| Formula | Space group | Case | Functional | Result | experiment |
|---|---|---|---|---|---|
| K$_{2}$NbO$_{3}$(OH) | Cm | - | PBE0 | computed band gap 4.38 eV | - |
| PbThTe | I4/mmm | - | DFT (PBEsol) | formation energy -0.86 eV per atom | - |
| CsVOF$_{4}$ | P2$_{1}$/c | - | HSE06 hybrid DFT | computed band gap 5.43 eV | - |
| chalcopyrite ZnSiP2 | I-42d | - | r2SCAN+rVV10 | computed band gap 1.50 eV | band gap 2.07 eV (experimental pseudodirect gap quoted from Landolt-Börnstein) |
| Rb$_{2}$Sr$_{2}$W$_{3}$O$_{12}$ | R$\bar{3}$m | - | r2SCAN meta-GGA | net magnetic moment 0.00 μB per atom | - |
| LuNiGa$_{4}$ | Cmcm | element: Ni | r2SCAN, harmonic | lowest optical phonon at Γ (negative if imaginary) by r2SCAN 58 cm⁻¹; highest phonon at Γ without the LO shift by r2SCAN 281 cm⁻¹; lowest phonon among the waves that double the cell (negative if imaginary) by r2SCAN 38 cm⁻¹; most imaginary phonon (negative, or 0 if there is none) by r2SCAN 0 cm⁻¹; top of the phonon spectrum by r2SCAN 281 cm⁻¹; mean phonon frequency by r2SCAN 146 cm⁻¹ | - |
| tetragonal perovskite RbCdF$_{3}$ | - | - | r2SCAN meta-GGA | volume 17.1 Å³ per atom | - |
| SrPtIr$_{2}$O$_{6}$ | Cmmm | - | r2SCAN meta-GGA | density 10.40 g/cm³; cohesive energy 5.18 eV/atom; states at Fermi level 0.533 per eV per atom | - |